V4GeTe8 (F-43m) by SevenNet-l3i5 (machine-learned potential) (remark: without LO-TO splitting) → maximum zone-center phonon frequency (no LO-TO splitting) 245 cm^-1
Mg2LiInS4 (I-42m) by MACE-MPA-0 (machine-learned potential) (remark: without LO-TO splitting) → maximum zone-center phonon frequency (no LO-TO splitting) 349 cm^-1
blue gold (In2Au), +1% equibiaxial strain in (110) by LDA (remark: without LO-TO splitting) → maximum zone-center phonon frequency (no LO-TO splitting) 138 cm^-1
Mo3Co (Immm, No. 71) by HSE06 (remark: without LO-TO splitting) → maximum zone-center phonon frequency (no LO-TO splitting) 263 cm^-1
ZnO (R3m, No. 160), +4.5% [0001] uniaxial strain, lateral dimensions fixed by PBEsol (remark: without LO-TO splitting) → maximum zone-center phonon frequency (no LO-TO splitting) 509 cm^-1; vs observed: unstrained ZnO (P63mc): highest zone-centre phonon 551.7 cm⁻¹ (single crystal, 10 K, inelastic neutron scattering)
GeSi4C4Sn (P3m1) by HSE06 (remark: without LO-TO splitting) → maximum zone-center phonon frequency (no LO-TO splitting) 881 cm^-1
Cu3Au-type Pt3V, +2% uniaxial strain parallel to [111] by MEAM (force field) (remark: without LO-TO splitting) → maximum zone-center phonon frequency (no LO-TO splitting) 262 cm^-1
Cs2LiAlCl6 (Fm-3m), +2.25% biaxial strain in the (111) plane by PET-OMAD-S+D3(BJ) (machine-learned potential) (remark: without LO-TO splitting) → maximum zone-center phonon frequency (no LO-TO splitting) 339 cm^-1